* Pt1 Si1 Zr1 (F-43m, No. 216), at the lattice parameters of TiPtSi: optB88-vdW (remark: without LO-TO splitting) highest phonon wavenumber at q = 0 (without LO–TO splitting) 315 cm⁻¹
* gamma-TiCu, pressure: 1.5 GPa: PBE (remark: without LO-TO splitting) highest phonon wavenumber at q = 0 (without LO–TO splitting) 303 cm⁻¹
* lonsdaleite (C) (P63/mmc, No. 194): LDA (remark: without LO-TO splitting) highest phonon wavenumber at q = 0 (without LO–TO splitting) 1350 cm⁻¹ [measured: C (diamond, Fd-3m): highest zone-centre phonon 1333 cm⁻¹ (single crystal, confocal micro-Raman)]
* In1 Sb1 (P63mc, No. 186), at the lattice parameters of GaSb: WC (remark: without LO-TO splitting) highest phonon wavenumber at q = 0 (without LO–TO splitting) 230 cm⁻¹ [measured: unstrained In1 Sb1 (zinc blende, F-43m): highest zone-centre phonon 180 cm⁻¹ (Raman spectroscopy)]
* As1 Ga1 (P63/mmc, No. 194): r²SCAN (remark: without LO-TO splitting) highest phonon wavenumber at q = 0 (without LO–TO splitting) 161 cm⁻¹ [measured: As1 Ga1 (F-43m): highest zone-centre phonon 268.2 cm⁻¹ (far-infrared ellipsometry)]
* B1 N1, two-dimensional (2D) nanosheet: r2SCAN+D4 (remark: without LO-TO splitting) highest phonon wavenumber at q = 0 (without LO–TO splitting) 1373 cm⁻¹
* ordered Ge0.625Si0.375 (P3m1, No. 156), uniaxial strain ∥ [11-20]: -2.4%: LDA (remark: without LO-TO splitting) highest phonon wavenumber at q = 0 (without LO–TO splitting) 492 cm⁻¹
* K1 O6 Sc1 Sn2 (P4/mmm, No. 123): r²SCAN (remark: without LO-TO splitting) highest phonon wavenumber at q = 0 (without LO–TO splitting) 849 cm⁻¹
* Mg2 O3 Zn1 (P-3m1, No. 164), +1% isotropic strain within the (0001) plane: PBEsol (remark: without LO-TO splitting) highest phonon wavenumber at q = 0 (without LO–TO splitting) 604 cm⁻¹
* ordered ZnS0.5Se0.5 (P3m1, No. 156), +3% isotropic strain within the (0001) plane: PBEsol (remark: without LO-TO splitting) highest phonon wavenumber at q = 0 (without LO–TO splitting) 322 cm⁻¹
* ordered ZnCl1.5Br0.5 (P-6m2, No. 187): PBEsol (remark: without LO-TO splitting) highest phonon wavenumber at q = 0 (without LO–TO splitting) 300 cm⁻¹
* Sn1 Ti1 (P63/mmc, No. 194): MACE-MPA-0 (machine-learned potential) (remark: without LO-TO splitting) highest phonon wavenumber at q = 0 (without LO–TO splitting) 239 cm⁻¹
* 4H-Ge, -2.4% isotropic strain within the (0001) plane: GFN1-xTB (tight binding) (remark: without LO-TO splitting) highest phonon wavenumber at q = 0 (without LO–TO splitting) 248 cm⁻¹ [measured: unstrained Ge (diamond type, Fd-3m): highest zone-centre phonon 301 cm⁻¹ (Raman scattering)]
* Co2PtNiSi4 (Pm): MACE-MPA-0 (machine-learned potential) (remark: without LO-TO splitting) highest phonon wavenumber at q = 0 (without LO–TO splitting) 399 cm⁻¹
* rutile-type CoF2, +1.6% isotropic strain within the (001) plane: LDA (remark: without LO-TO splitting) highest phonon wavenumber at q = 0 (without LO–TO splitting) 475 cm⁻¹
* Ge1 N4 Sn2 (I-42d, No. 122): PET-OMat-S (machine-learned potential) (remark: without LO-TO splitting) highest phonon wavenumber at q = 0 (without LO–TO splitting) 746 cm⁻¹
* InAl2P2N (P3m1): PET-MAD-S 1.6 (machine-learned potential) (remark: without LO-TO splitting) highest phonon wavenumber at q = 0 (without LO–TO splitting) 553 cm⁻¹
* ordered Sn0.5Ge0.5O2 (Cmmm, No. 65), +2.25% shear deformation between [010] and [001]: PBEsol (remark: without LO-TO splitting) highest phonon wavenumber at q = 0 (without LO–TO splitting) 731 cm⁻¹
* C1 Gd3 Zn1 (Pm-3m, No. 221): SevenNet-0 (machine-learned potential) (remark: without LO-TO splitting) highest phonon wavenumber at q = 0 (without LO–TO splitting) 389 cm⁻¹
* As2 Bi1 Mg3 P1 (P-6m2, No. 187): MACE-MPA-0 (machine-learned potential) (remark: without LO-TO splitting) highest phonon wavenumber at q = 0 (without LO–TO splitting) 396 cm⁻¹
* ordered MnS0.8Se0.2 (R3m, No. 160): MACE-MPA-0 (machine-learned potential) (remark: without LO-TO splitting) highest phonon wavenumber at q = 0 (without LO–TO splitting) 265 cm⁻¹
* Hg1 Mo1 N1 Sb1 (P3m1, No. 156): MACE-MPA-0 (machine-learned potential) (remark: without LO-TO splitting) highest phonon wavenumber at q = 0 (without LO–TO splitting) 941 cm⁻¹
* Al1 Os2 Ta1 (Fm-3m, No. 225), at the lattice parameters of VOs2Al: MACE-MPA-0 (machine-learned potential) (remark: without LO-TO splitting) highest phonon wavenumber at q = 0 (without LO–TO splitting) 371 cm⁻¹
* La1 O3 Y1 (P3m1, No. 156): LDA (remark: without LO-TO splitting) highest phonon wavenumber at q = 0 (without LO–TO splitting) 512 cm⁻¹
* N2 V1 W1 (Pmm2, No. 25): PBEsol (remark: without LO-TO splitting) highest phonon wavenumber at q = 0 (without LO–TO splitting) 650 cm⁻¹
* SnSi2Ge3 (Imm2): optB88-vdW (remark: without LO-TO splitting) highest phonon wavenumber at q = 0 (without LO–TO splitting) 381 cm⁻¹
* In1 Ni1 Sn1 (F-43m, No. 216): PBEsol (remark: without LO-TO splitting) highest phonon wavenumber at q = 0 (without LO–TO splitting) 181 cm⁻¹
* Mg1 N2 Pb1 (P3m1, No. 156), pressure: 12 GPa: SCAN (remark: without LO-TO splitting) highest phonon wavenumber at q = 0 (without LO–TO splitting) 629 cm⁻¹
* ordered AlP0.875As0.125 (R3m, No. 160): PET-OMAD-S (machine-learned potential) (remark: without LO-TO splitting) highest phonon wavenumber at q = 0 (without LO–TO splitting) 464 cm⁻¹
* ordered Sn0.5Ge0.5S0.5Se0.5 (R3m, No. 160): LDA (remark: without LO-TO splitting) highest phonon wavenumber at q = 0 (without LO–TO splitting) 213 cm⁻¹
* Bi1 Na1 O6 Zr2 (R3, No. 146), +1% isotropic strain within the (10-10) plane: PBEsol (remark: without LO-TO splitting) highest phonon wavenumber at q = 0 (without LO–TO splitting) 755 cm⁻¹
* Hg2 S1 Te2 Zn1 (P3m1, No. 156): PBEsol (remark: without LO-TO splitting) highest phonon wavenumber at q = 0 (without LO–TO splitting) 292 cm⁻¹